Simulation summary

formula  space group  case  theory  remark  result  measured
Li2SO4·H2O  P21  -  r2SCAN meta-GGA  of the electrons alone, at long wavelengths  refractive index (RI) 1.48; refractive index anisotropy (Δn) 0.0312  refractive index = 1.465 (at 589 nm, least principal value, sodium D line), size of the birefringence = 0.024 (single crystal, at 1064 nm)
fcc Ca  Fm-3m  on the r2SCAN structure  RPA  -  bulk modulus B 19 GPa  bulk modulus = 18.4 GPa (quoted experiment)
cubic strontium chloride  -  -  r²SCAN0  -  c33 75.5 GPa; c44 10.3 GPa; c66 10.3 GPa  C44 = 9.72 GPa (195 K, ultrasonic pulse echo)
sodium sulfite  P-3  -  MACE-MPA-0 (a learned potential that was trained on PBE), at its own relaxed structure and not DFT's  -  E_f -1.62 eV atom⁻¹  formation enthalpy = -263.1 kcal/mol (298 K)
WAl4  Cm  -  revPBE+D3  -  E_f -0.14 eV atom⁻¹  -
B1 lanthanum nitride  -  -  LAK  -  a-axis length 5.355 Å  a = 5.3 Å (NaCl type)
rhombohedral BiI3  R-3  -  vdW-DF2  -  E_f -0.46 eV atom⁻¹  formation enthalpy = -0.3902 eV/atom (trigonal, D0_5 type, 298.15 K)
aluminium oxyhydroxide  Pmn21  -  r2SCAN meta-GGA  -  c44 174 GPa; c66 134 GPa  -
antifluorite diberyllium boride  Fm-3m  -  HSE06+D3  -  average volume per atom 7.6 A^3/atom  volume = 8.49 Å³/atom (diffraction)
FeSi2  Cmce  -  r2SCAN meta-GGA  -  E_f -0.28 eV atom⁻¹  formation enthalpy = -0.269 eV/atom (298 K)
gold(III) chloride  P21/c  -  r²SCAN-L  -  E_f -0.41 eV atom⁻¹  formation enthalpy = -27 kcal/mol
RhSn2  I4/mcm  -  HSE06+D3  -  a-axis length 6.350 Å; cell length c 5.517 Å  a = 6.398, c = 5.643 Å (CuAl2 type, quenched from above 500 C)
thulium orthoferrite  Pnma  -  PBE0  of the electrons alone, at long wavelengths  refractive index (RI) 2.21; refractive index anisotropy (Δn) 0.0566  -
orthorhombic silicon disulfide  Ibam  -  r²SCAN+rVV10  -  energy of cohesion 4.40 eV atom⁻¹  cohesive energy = 4.21 eV per atom (heats of formation)
C15 ZrMo2  Fd-3m  -  r²SCAN+D3  -  E_f -0.12 eV atom⁻¹  formation enthalpy = -17.4 kJ/mol (powder, high-temperature direct synthesis calorimetry)
Ba2YTaO6  Fm-3m  -  DFT (PBEsol)  -  electronic dielectric constant 4.68  -